First-principles data

1. BiLuO4 (Cmmm, no. 65), bands: hse06, direction: fastest, kelvin: 300, field: 300, length: 50: ensemble Monte Carlo (on r²SCAN's valleys corrected by HSE06) Monte Carlo electron mobility along the field 420 cm2/V·s
2. Hf3ScNi3TlTe8 (P3m1, no. 156): HSE06+D3 Γ_4ph/Γ_total of heat-carrying modes (300 K, BTE, HSE06) 4.2 %, phonon MFP at 50% of cumulative κL at room temperature from the HSE06 Boltzmann transport equation 25.2 nm
3. IrSn (P6/mmm): r2SCAN meta-GGA ΔEf -0.2 eV/atom
4. Sc2YSe3 (P-3m1, no. 164): DFT (PBEsol) bulk elastic modulus 89 GPa
5. Li2BiSbSe4 (R-3m): r²SCAN+rVV10 total magnetic moment per atom 0.0 μB/atom
6. CoBO3 (R-3c): r²SCAN+U+rVV10 total magnetic moment per atom 0.0 μB/atom
7. BiSrLi (Pnma, no. 62), temperature: 600, bands: hse06, carriers: electrons, doping: 19: r²SCAN's bands fitted to HSE06's (with spin-orbit coupling) SOC-included HSE06 gap of the input bands 0.50 eV
8. PtRh2LaB2 (Cmmm, no. 65): r2SCAN meta-GGA cell volume per atom 14 Å^3/atom
9. AlSbO4 (P2/c, no. 13): HSE06 hybrid DFT calculated lowest direct bandgap 4.31 eV, theoretical density 5.92 g/cc, energy relative to the most stable decomposition products 14 meV/atom
10. (010) SnP surface (Cmcm, no. 63): r2SCAN meta-GGA workfunction 4.5 eV
11. Lu3CaCO3 (Pm-3m, no. 221): r2SCAN meta-GGA energy width ΔE of the transparent range above the lowest plasmon resonance 0.00 eV, spectral width of the hyperbolic region 0.00 eV, C* value in CIELAB colour space 14, CIELAB lightness 44, colour coordinate a* -7, b* -12
12. AlGaCu2O4 (C2/m, no. 12): HSE06 hybrid DFT calculated lowest direct bandgap 3.16 eV, calculated band gap including spin-orbit coupling 2.95 eV; vs lab value: CuAl0.5Ga0.5O2 (alloy, R-3m): band gap = 2.84 eV (optical absorption)